Calculated properties

Within PET-MAD-S 1.6 (machine-learned potential), Na2HfBr6 (C2/m) is found to have an atomic volume of 31.3 A^3/atom.
Within GGA-PBEsol, Ca4BiSe2I (I4/mmm) is found to have an atomic volume of 29.2 A^3/atom.
Within GGA-PBEsol, ordered Mg0.2Hg0.8S0.8Se0.2 (R3m) (-1.6% biaxial strain parallel to (0001)) is found to have an atomic volume of 25.0 A^3/atom.
ZrPtNi4 (F-43m) (at a pressure of 2.5 GPa) was studied in r²SCAN, where its atomic volume equals 12.5 A^3/atom.
Within GGA-PBEsol, HgZnSe2 (Cm) (at 4 GPa) is found to have an atomic volume of 23.9 A^3/atom.
ordered AlAs0.5Sb0.5 (P3m1) (at a pressure of 1.5 GPa) was studied in GGA-PBEsol, where its atomic volume equals 25.3 A^3/atom.
Within HISS, Pd3AgCu2 (P-3m1) is found to have an atomic volume of 14.5 A^3/atom.
Within GGA-PBEsol, SrCu2O3 (Pmmn) is found to have an atomic volume of 13.0 A^3/atom.
Within HSE06, ordered Mg0.5Zn0.5Se (P-4m2) (at a pressure of 4 GPa) is found to have an atomic volume of 23.2 A^3/atom.
Within TM, ScBN2 (R3m) is found to have an atomic volume of 9.9 A^3/atom.
Within GGA-PBEsol, hexagonal close-packed Ti (-1% uniaxial strain parallel to [0001]) is found to have an atomic volume of 16.7 A^3/atom. When unstrained Ti (P63/mmc) is measured, the volume is 17.66 Å³/atom (diffraction).
Within r²SCAN, KSrCO3F (P-6m2) is found to have an atomic volume of 16.1 A^3/atom. Measurements on it find a volume of 16.07 Å³/atom (293 K, diffraction).